## bismuth antimonide (BiSb7) [R3m]
r2SCAN+D3(BJ) results
volume: 31 Å³ per atom

## brannerite-type zinc metavanadate, at 4 GPa
MACE-MPA-0 (machine-learned potential) results
volume: 11 Å³ per atom
experiment: ZnV2O6 (C2) at ambient pressure: volume 11.07 Å³/atom (diffraction)

## Si1 Sn1 [R3m], uniaxial strain ∥ [11-20]: -0.75%
LAK results
volume: 28 Å³ per atom

## copper silver sulfide (AgCuS) [Cmcm], uniaxial strain ∥ [100]: +2.4%
r²SCAN results
volume: 18 Å³ per atom
experiment: unstrained AgCuS (Cmcm): volume 18.00 Å³/atom (diffraction)

## titanium monosilicide (TiSi) [Cmmm], +0.8% equibiaxial strain in (010)
r²SCAN results
volume: 14 Å³ per atom

## nickel (Ni)
GGA-PBE results
volume: 11 Å³ per atom
experiment: volume 10.94 Å³/atom (diffraction)

## hafnium(IV) silicate (HfSiO4) [C2]
GGA-PBE results
volume: 23 Å³ per atom
experiment: HfSiO4 (I41/amd): volume 10.73 Å³/atom (diffraction)

## Ge3 S4 Sn1 [Cmmm]
SevenNet-0 (machine-learned potential) results
volume: 21 Å³ per atom

## silver indium ditelluride (AgInTe2) [P-4m2]
GGA-PBE results
volume: 35 Å³ per atom
experiment: AgInTe2 (I-42d): volume 33.02 Å³/atom (diffraction)

## zirconium tungsten silicide (ZrW3Si4) [Pmm2], uniaxial strain ∥ [010]: -0.5%
GGA-PBEsol results
volume: 15 Å³ per atom

## intermetallic Pt3Fe5 [P4mm], at 12 GPa
CHGNet 0.3.0 (machine-learned potential) results
volume: 12 Å³ per atom

## Ge2 Si2 Ti3 Zr1 [Pm]
GGA-PBEsol results
volume: 16 Å³ per atom

## Mo2Se3Te [Imm2], +0.75% biaxial strain in the (010) plane
PBE+D3(BJ) results
volume: 21 Å³ per atom

## intermetallic HfTa [P4/mmm]
MACE-MPA-0 (machine-learned potential) results
volume: 20 Å³ per atom

## ZrOS [F-43m]
SCAN results
volume: 16 Å³ per atom
experiment: ZrOS (P213): volume 15.40 Å³/atom (diffraction)

## CuPt-ordered Ga2PAs
GGA-PBEsol results
volume: 21 Å³ per atom